Crystal & Space group & Case & Functional & Remark & Result & expt. \\
\hline
Y5O & R-3m & - & SevenNet-l3i5 (machine-learned potential) & - & elastic constant C$_{44}$ 11.56 GPa; polycrystalline Poisson's ratio ν (Hill average) 0.357; longitudinal wave velocity of the polycrystalline aggregate 3.726 km/s; S-wave velocity of the polycrystalline material 1.755 km/s; Θ$_{D}$ (elastic) 195.7 K & - \\
DyIrAl$_{2}$ & No. 63 & - & GGA-PBEsol & not the ground state & calculated density 9.161 g/cc; mean NN distance 2.613 angstrom; unit cell dimension a 4.150 angstrom; lattice parameter b 9.935 angstrom; unit cell dimension c 7.186 angstrom; mean Ir-site bond distance (CN = 9) 2.690 angstrom & - \\
K$_{2}$NbVS$_{4}$ & No. 187 & - & SevenNet-0 (machine-learned potential) & - & Hill shear modulus 33.39 GPa; modulus of elasticity (Hill average) 83.82 GPa; elastic constant C$_{11}$ 97.32 GPa; elastic constant C$_{12}$ 40.18 GPa; elastic constant C$_{13}$ 24.83 GPa; elastic constant C$_{33}$ 141.7 GPa & - \\
Pb$_{2}$SnHf$_{3}$O$_{9}$ & No. 65 & - & r²SCAN & - & ΔH$_{f}$ -2.76 eV per atom & - \\
niccolite (nickel arsenide) & - & +2.25% biaxial strain in the (0001) plane & DFT-LDA & - & DOS near E$_{F}$ (about ±0.2 eV) 0.609 states/eV per atom; mean magnitude of the group velocity on the Fermi surface 5.230 10⁵ m/s; strain energy per atom 10.09 meV/atom; average in-plane stress (σ$_{xx}$ + σ$_{yy}$)/2 (tensile > 0) 5.210 GPa & - \\
NaHg & No. 221 & - & PET-OMAD-S (machine-learned potential) & - & total-energy difference E − E_Cmcm 20.06 meV/atom & - \\
HfZr$_{2}$PdNi$_{3}$Sb$_{4}$ & No. 6 & +1.6% biaxial strain in the (001) plane, other dimensions held & r²SCAN & - & DOS near E$_{F}$ (about ±0.4 eV) 0.449 states/eV per atom; strain energy per atom 6.744 meV/atom; average in-plane stress (σ$_{xx}$ + σ$_{yy}$)/2 (tensile > 0) 3.445 GPa & - \\
C10H6Cl2N2S2 & P-1 & - & SCAN+rVV10 & - & electron band mass 0.94 m_0 & - \\
C6H8Br2N2Ni & P2/c & on the lattice of C6H8Cl2N2Ni & M06-2X & - & computed lowest direct bandgap 7.150 eV & - \\
Rb2In2As2O & C2/m & - & LAK & - & average volume per atom 28.6 Å3/atom & - \\
ScCoC & No. 131 & spins alternating (110) planes & DFT-LDA & - & DOS near E$_{F}$ (about ±0.4 eV) 0.686 states/eV per atom & - \\
HgSnGaF$_{6}$ & No. 143 & - & rev-vdW-DF2 & - & calculated density 6.354 g/cc; mean NN distance 2.055 angstrom; unit cell dimension a 5.704 angstrom; unit cell dimension c 4.666 angstrom; mean Hg-site bond distance (CN = 9) 2.830 angstrom & - \\
MnFe$_{6}$Ge & No. 187 & +3.6% uniaxial strain along [11-20] & SevenNet-0 (machine-learned potential) & - & average volume per atom 11.6 Å3/atom & - \\
W6Mo3Cr3C7N5 & P1 & +1% biaxial strain in the (001) plane & GGA-PBEsol & - & average volume per atom 9.8 Å3/atom & - \\
ordered Cd$_{0.8}$Hg$_{0.2}$O & No. 12 & +1.2% biaxial strain in the (001) plane & GGA-PBEsol & - & strain energy per atom 1.829 meV/atom; average in-plane stress (σ$_{xx}$ + σ$_{yy}$)/2 (tensile > 0) 1.929 GPa & - \\
IrRhPb$_{4}$ & No. 123 & - & GGA-PBEsol & - & average volume per atom 23.7 Å3/atom & - \\
NaCu$_{2}$VS$_{4}$ & No. 111 & +2.4% uniaxial strain along [110] & r²SCAN & - & strain energy per atom 1.995 meV/atom; axial stress under uniaxial loading (tensile positive) 1.163 GPa & - \\
CaLa$_{2}$SiO$_{6}$ & No. 148 & - & HSE & - & average volume per atom 12.3 Å3/atom & - \\
Fe$_{3}$CoPdNi & No. 156 & - & HSE & - & magnetization M 1.97 μB/atom & - \\
ordered PbSnTe$_{0.5}$S$_{0.5}$Se & No. 8 & - & HSE & - & computed lowest direct bandgap 1.018 eV & - \\
TaNi$_{3}$Ge$_{2}$ & No. 194 & - & DFT-LDA & - & DOS near E$_{F}$ (about ±0.4 eV) 0.584 states/eV per atom & - \\
Al3ScO6 & R-3 & - & GGA-PBEsol & doubtful & hole effective mass (harmonic mean over directions) 4.073 m_0 & - \\
CdZr$_{3}$N & No. 63 & - & r²SCAN & - & ΔH$_{f}$ -0.93 eV per atom & - \\
HfRh$_{6}$Au$_{2}$ & No. 71 & - & GGA-PBEsol & - & ΔH$_{f}$ -0.21 eV per atom & - \\
C14H4I6N4 & P-1 & - & rVV10 & - & computed lowest direct bandgap 1.240 eV & - \\
LaAsO3 & R3m & - & PBEsol0+SOC & without LO-TO splitting & highest phonon wavenumber at q = 0 (without LO–TO splitting) 769 cm⁻¹ & - \\
CZTS (Cu$_{2}$ZnSnS$_{4}$) & No. 31 & - & GGA-PBEsol & - & average volume per atom 19.5 Å3/atom & Cu2ZnSnS4 (I-4): volume = 20.02 Å³/atom (293 K, diffraction) \\
CuInF4 & P-43m & at 4 GPa & r²SCAN & doubtful & average volume per atom 15.7 Å3/atom & - \\
ZrIr$_{7}$ & No. 225 & -1% uniaxial strain along [110] & GFN1-xTB (tight binding) & - & average volume per atom 16.4 Å3/atom & - \\
PtCo2PdNi4 & Pmmm & - & PBEsol+SOC & - & magnetization M 0.87 μB/atom & - \\
Pd6Cu2B & Fm-3m & - & GGA-PBEsol & - & ΔH$_{f}$ -0.14 eV per atom & - \\
ordered AlAs$_{0.8}$Sb$_{0.2}$ & No. 44 & +1.2% biaxial strain in the (001) plane & GGA-PBEsol & - & average volume per atom 24.4 Å3/atom & - \\